First-principles data

Crystal, Space group, Case, Method, Remark, Result, lab value
Sc3Hf2N4, "R-3m, no. 166", "ε_[0001] = +1%, uniaxial", r²SCAN, -, mean strain normal to the load axis -0.141 %, -
SrPbSi, "Pnma, no. 62", -, TASK, -, density of states N(E) averaged over approximately EF ± 0.4 eV 0.451 states/eV per atom, -
Pd6FeAl2, "Fmmm, no. 69", -, PBEsol+SOC, -, density of states N(E) averaged over approximately EF ± 0.2 eV 0.668 states/eV per atom; max. atomic spin moment ms 3.114 μB; magnitude of the largest atomic orbital magnetic moment 0.045 μB, -
ordered ScTe0.5S0.5, "R3m, no. 160", under biaxial strain of +1% in the (10-10) plane, r²SCAN, -, a-axis lattice constant 3.805 Å; c 20.40 Å; calculated density 4.821 g/cc; average distance from each atom to its closest neighbor 2.683 Å; shortest Te nearest-neighbour distance 2.956 Å; maximum first-shell bond length around tellurium 3.003 Å, -
Ag4Hf2Se5S, Pm, -, GGA-PBEsol, -, calculated density 6.841 g/cc; average distance from each atom to its closest neighbor 2.545 Å; a-axis lattice constant 7.161 Å; b-axis lattice constant 3.761 Å; c 10.96 Å; conventional unit cell angle β 92.21 degrees, -
Co3CuAg4, "P4/mmm, no. 123", -, mBEEF, doubtful: it includes the strain energy of another functional's geometry, heat of formation 0.31 eV atom⁻¹, -
Mn2Co4AlGe, R-3m, -, optPBE-vdW, -, magnetic moment 1.13 μ_B/atom, -
CaV2O6, "C2/m, no. 12", "uniaxially strained by -1.5% along [010], zero transverse strain", GGA-PBEsol, doubtful, electron effective mass m* 4.43 m0, -
NaCrSe2, "P-3m1, no. 164", at 4.5 GPa, r²SCAN, -, magnetic moment 0.75 μ_B/atom, "NaCrSe2 (R-3m) at ambient pressure: saturation moment per atom 0.75 μB (single crystal, in a saturating field, 2 K, SQUID magnetometry)"
ZnInPO, "Pmc2_1, no. 26", "ε_[100] = -1.5%, uniaxial", WC, -, density of states N(E) averaged over approximately EF ± 0.2 eV 0.091 states/eV per atom, -
RuPd2Pt6, "Immm, no. 71", -, GAM, "doubtful: the run may have ended in a false, metastable or unconverged electronic or spin state", density of states N(E) averaged over approximately EF ± 0.2 eV 2.056 states/eV per atom; max. atomic spin moment ms 0.000 μB, -
Hf3Sn, "Pm-3n, no. 223", -, vdW-DF3-opt1, -, density of states N(E) averaged over approximately EF ± 0.2 eV 1.223 states/eV per atom, -